compound	symmetry	functional	result	experiment
AlVO4	Cmcm	DD-r2SCANH	lowest direct band-to-band transition energy minus band gap in DD-r2SCANH 0.00 eV	-
PBrCl4	P4/nmm	diffusion Monte Carlo on cohesion (with LDA's fixed nodes, against r2SCAN+rVV10)	cohesive energy correction ΔE_coh from diffusion quantum Monte Carlo -0.09 eV atom⁻¹	-
BaSi2	P21/m	LAK	cell volume per atom 32.7 Å3/atom	BaSi2 (P-3m1): volume 25.20 Å³/atom (diffraction)
Sc4Pt7Ge6	Im-3m	r²SCAN	formation energy from the elements -0.94 eV atom⁻¹	-
Cu5AlSi	P21/m	r²SCAN	magnetization M 0.00 μ_B/atom	-
Li4CoFeS4	P-42m	r²SCAN	incompressibility 56 GPa	-
MgVMo3N6	P-31m	r²SCAN	incompressibility 247 GPa	-
NiCrRhO4	Imma	r2SCAN+U	maximum magnetic moment on an individual atom 2.43 Bohr magnetons; magnetization 0.16 T; energy by which FM order is favored over the best competing order -35 meV per magnetic atom	-
Ni3V2O6	P-1	r2SCAN+U	maximum magnetic moment on an individual atom 1.66 Bohr magnetons; magnetization 0.00 T; energy by which FM order is favored over the best competing order -15 meV per magnetic atom	-
SnNbO3F	Pna21	HSE06	formation energy from the elements -2.39 eV atom⁻¹	-
Ag3ScO3	P21/m	r²SCAN	formation energy from the elements -1.44 eV atom⁻¹	-
ReFeNi2	Pmma	r²SCAN	maximum magnetic moment on an individual atom 2.84 Bohr magnetons; magnetization 0.00 T; absolute spin polarisation at the Fermi level 0.00 %; energy by which FM order is favored over the best competing order -4 meV per magnetic atom	-